Simulation summary

| formula | space group | system | observed | method | remark | result |
|---|---|---|---|---|---|---|
| wurtzite BP(11-20) slab | - | 14.4 Å film | - | HSE06@PBE | - | ionisation energy 5.58 eV |
| YCu2 | Imma | neutral vacant Y site, 24-atom cell, Y-rich | - | r2SCAN | doubtful: it includes the strain energy of another functional's geometry | defect formation energy 2.86 eV |
| GaAlN2(11-20) slab | P3m1 | 6.3 Å film | - | PBE | - | ionisation energy 5.83 eV |
| In4Se3S | P3m1 | neutral vacant S site, 32-atom cell, from the pure elements | - | PBE+D3(BJ) | doubtful | defect formation energy 2.60 eV |
| γ-GaSe | R3m | free-standing 2D crystal, 1 layer | - | MACE-MPA-0+D3(BJ) (machine-learned potential) | - | cleaving energy 0.32 J/m^2 |
| Li2NaAgS2 | P-4m2 | Zn substituting for Li (site 2 of 2), 1 in 8 | - | PBE | - | theoretical largest eigenvalue gap in the neighborhood of the Fermi level 0.384 eV; theoretical occupied-unoccupied gap 0.000 eV |
| BiSb3Se3Te3 | Pm | free-standing 2D crystal, 2 layers | - | HSE06@PBE | - | theoretical lowest direct band-gap energy E_dir 0.651 eV |
| NbAs2 | C2/m | - | a = 9.402, b = 3.395, c = 7.821 Å (powder X-ray diffraction, on the paper's own axes), density = 7.41 g/cm³ (monoclinic) | PBE | - | unit-cell edge length a 9.430 Å; cell length b 3.411 Å; unit-cell parameter c 7.860 Å; D_calc 7.324 g/cm^3; mean nearest-neighbor separation 2.626 Å; angle β between the conventional lattice vectors a and c 119.5 deg |
| PrAu2Al2 | P4/nmm | - | - | PET-OMat-S (machine-learned potential) | - | volume per atom 20.7 Å³ per atom |
| Sn3GeO8 | Cmmm | - | - | PBE | - | unit-cell edge length a 6.695 Å; cell length b 6.724 Å; unit-cell parameter c 6.329 Å |
| Zn3CdO4 | Pm-3m | - | - | optB88-vdW | - | modulus of rigidity (Hill average) 67.20 GPa; VRH-averaged elastic modulus E 177.9 GPa; highest Γ-point phonon frequency of the simulation cell 546.4 cm⁻¹; Poisson's ratio (Voigt–Reuss–Hill average) 0.324; speed of sound (longitudinal, polycrystalline) 6.054 km s⁻¹; speed of sound (shear waves, polycrystal) 3.089 km s⁻¹ |
| Y2Ru3Ni | R-3m | neutral H at an interstitial site, 24-atom cell | - | PBEsol | - | electronic DOS in a window of about ±0.4 eV centered on the Fermi energy 0.851 states/eV per atom |